## PtFe2 (Fm-3m)
TM results
volume: 16 Å³/atom

## Rb2TlTaSe4 (I-42m)
DFT (LDA) results
volume: 31 Å³/atom

## KCs2P (Fm-3m)
DFT-HSE06 results
volume: 39 Å³/atom

## In2O3 (P63/mmc), at 6 GPa
DFT-HSE06 results
volume: 13 Å³/atom
observed: In2O3 (R-3c) at ambient pressure: volume = 12.61 Å³/atom (diffraction)

## FrK3Br4 (Cmmm)
HISS+SOC results
volume: 40 Å³/atom

## Sc2SeS (R3m)
HISS results
volume: 19 Å³/atom

## KBaBO3 (C2/m)
DFT-PBEsol results
volume: 15 Å³/atom

## MgCdZn2O4 (Amm2)
DFT-PBEsol results
volume: 13 Å³/atom

## K4Rb2Au4BrCl (I-4m2)
DFT-r2SCAN results
volume: 31 Å³/atom

## NaScAg2Cl6 (R3), +0.75% biaxial strain in the (0001) plane
PET-OMAD-S (machine-learned potential) results
volume: 23 Å³/atom

## Sb3Se2 (I4/mmm)
r2SCAN+rVV10 results
volume: 26 Å³/atom

## Ga4BSb5 (Imm2)
r2SCAN+rVV10 results
volume: 26 Å³/atom

## LaMn2Ga2C (P4/mmm)
MACE-MPA-0 (machine-learned potential) results
volume: 15 Å³/atom

## Cu2Sb (Fm-3m)
DFT-r2SCAN results
volume: 18 Å³/atom
observed: Cu2Sb (P4/nmm): volume = 16.28 Å³/atom (diffraction)

## LiAuH2 (R-3m), uniaxially strained by -3% along [11-20]
DFT-HSE06 results
volume: 11 Å³/atom

## Na2Rh (Fm-3m), at 1 GPa
SCAN results
volume: 25 Å³/atom

## ScAlN2 (C2/m), uniaxially strained by +2% along [100]
DFT-r2SCAN results
volume: 10 Å³/atom

## MnPd2Pb (Fm-3m)
MACE-MPA-0 (machine-learned potential) results
volume: 18 Å³/atom

## TaNi6Tl (P4/mmm)
BEEF-vdW results
volume: 13 Å³/atom

## Sn2AsS (R-3m)
DFT-r2SCAN results
volume: 24 Å³/atom

## TiCoAl (I4mm), uniaxially strained by -1.5% along [001]
r2SCAN+rVV10 results
volume: 13 Å³/atom

## ZnGa2SnN4 (I-4)
DFT-HSE06 results
volume: 12 Å³/atom

## Nb4N5 (I4/m), -0.8% biaxial strain in the (001) plane
DFT-PBEsol results
volume: 11 Å³/atom
observed: unstrained Nb4N5 (I4/m): volume = 11.28 Å³/atom (diffraction)

## In2Te5 (I4/m), (001) in-plane biaxial strain of -1.5%
DFT-HSE06 results
volume: 35 Å³/atom
observed: unstrained In2Te5 (C2/c): volume = 35.19 Å³/atom (diffraction)